[an optimally tuned hybrid with spin-orbit coupling] ZnSc2O4 [Fd-3m]: computed bandgap = 5.7 eV
[G0W0 with spin-orbit coupling] CdZnSe2 [P-4m2]: computed bandgap = 1.9 eV; vs measured: CdZnSe2 (alloy, F-43m): band gap = 2.1 eV (experimental value quoted from Adachi's 2009 compilation)
[DFT-r2SCAN] CIPS (CuInP2S6): computed bandgap = 1.9 eV
[DD-r2SCANH with spin-orbit coupling] ZrGe2O6 [P4_2/mnm]: computed bandgap = 5.4 eV
[r2SCAN+rVV10] KSnO2 [P-1]: computed bandgap = 3.0 eV
[DD-r2SCANH with spin-orbit coupling] TaNbO4 [I41/a]: computed bandgap = 1.3 eV
[DD-RSH-CAM with spin-orbit coupling] HfS2 [Pnma]: computed bandgap = 1.2 eV; vs measured: HfS2 (1T layered, P-3m1): band gap = 2.0 eV
[DFT-HSE06] Ra8Ga8O19 [C2/m]: computed bandgap = 2.4 eV
[GW (G0W0 from r2SCAN)] SrTa6O16 [Amm2], start: r²SCAN: computed bandgap = 4.2 eV
[r2SCAN+rVV10] Ca3Si2P4 [P21/c]: computed bandgap = 1.1 eV
[DFT-HSE06] Bi3InO6 [R-3]: computed bandgap = 3.4 eV
[DD-r2SCANH with spin-orbit coupling] In2TeSe [R3m]: computed bandgap = 1.1 eV